AlFe14Ga in Cmmm, #65 by r2SCAN → volume 11.9 Å^3/atom
In3Ir4Ti in I4/mmm, #139 by r2SCAN → volume 16.3 Å^3/atom
Cu2Ir3Ru in P4mm, #99 by BEEF-vdW → volume 13.8 Å^3/atom
bcc chromium, -1% isotropic strain within the (001) plane by OFR2 → volume 10.9 Å^3/atom; vs expt.: unstrained Cr (Im-3m): volume = 11.99 Å³/atom (diffraction)
LiS2Tb in R-3m, #166 by MACE-MPA-0 (machine-learned potential) → volume 20.7 Å^3/atom
Ta4Mo3Ir in Pmmm, +2.4% biaxial strain in the (001) plane by PET-MAD-S 1.6 (machine-learned potential) → volume 16.9 Å^3/atom
C6H9N3S2 in P21, +2.4% biaxial strain in the (001) plane by rVV10 → volume 12.1 Å^3/atom
Pd5Au in Cmmm by PBEsol → volume 14.9 Å^3/atom
molybdenum trichloride in Pm-3m, #221 by MS-PBEl → volume 27.6 Å^3/atom; vs expt.: MoCl3 (C2/c): volume = 22.32 Å³/atom (diffraction)
AgCNO in Cmcm, #63, under an applied pressure of 6 GPa by r2SCAN+D3(BJ) → volume 12.3 Å^3/atom
Hg2Pb6SSe6Te in I4mm, #107 by SevenNet-0 (machine-learned potential) → volume 29.3 Å^3/atom
Au3Ag6In2 in C2/m by HSE06 → volume 18.3 Å^3/atom
In3AsS3 in Cm by HSE06 → volume 28.4 Å^3/atom
BiCaPSr2 in P4/mmm, #123, under an applied pressure of 6 GPa by SOGGA → volume 30.4 Å^3/atom
PPbPt5 in P4/mmm, #123 by r2SCAN+rVV10 → volume 16.2 Å^3/atom
Au3Pd4V in Fmmm, #69, -1% isotropic strain within the (001) plane by PET-OMat-S (machine-learned potential) → volume 15.9 Å^3/atom
O4TiV in I41md, #109, uniaxially strained by +1% along [100] by MACE-MPA-0 (machine-learned potential) → volume 10.6 Å^3/atom
guanajuatite (bismuth selenide), uniaxially strained by +0.75% along [010] by PBEsol → volume 27.5 Å^3/atom; vs expt.: unstrained Bi2Se3 (Pnma): volume = 28.11 Å³/atom (diffraction)
HfZr2Se3Te3 in P3m1 by rev-vdW-DF2 → volume 27.4 Å^3/atom
Ir2Mg3Sc3 in P-62m, #189 by HSE06 → volume 19.8 Å^3/atom
Ni2Si3 in P-4c2, #116 by PBEsol → volume 12.5 Å^3/atom
MoTa2W9 in P-3m1, #164, +1.6% isotropic strain within the (11-20) plane by r2SCAN → volume 16.5 Å^3/atom
Al4CeGa2Ir in P4/mmm, #123, under an applied pressure of 1.5 GPa by r2SCAN-L → volume 18.0 Å^3/atom
Cd2PbSe4Sn in Pmmm, #47 by PET-OMAD-S (machine-learned potential) → volume 24.8 Å^3/atom
Cu2Ni in P-3m1, #164 by EAM (force field) → volume 11.5 Å^3/atom
vanadium pentoxide in Pnma, #62 by PBEsol → volume 13.0 Å^3/atom; vs expt.: V2O5 (Pmmn): volume = 12.65 Å³/atom (diffraction)
Ni3Sb2 in Ibam by PBEsol → volume 15.4 Å^3/atom
ClEu2H3 in P-3m1, #164, +2.4% isotropic strain within the (0001) plane by GAM → volume 18.2 Å^3/atom
As2GaIn3P2 in Amm2, #38 by r2SCAN → volume 25.6 Å^3/atom
C7H6ClNO2 in P-1, #2, under an applied pressure of 6 GPa by rVV10 → volume 8.4 Å^3/atom; vs expt.: C7H6ClNO2 (P-1) at ambient pressure: volume = 10.99 Å³/atom (293 K, diffraction)
F6HgPt in R-3, #148, uniaxially strained by +0.8% along [0001] by SevenNet-0 (machine-learned potential) → volume 15.0 Å^3/atom
Cu4SSb4Se3Te4 in Pm, #6 by rev-vdW-DF2 → volume 25.6 Å^3/atom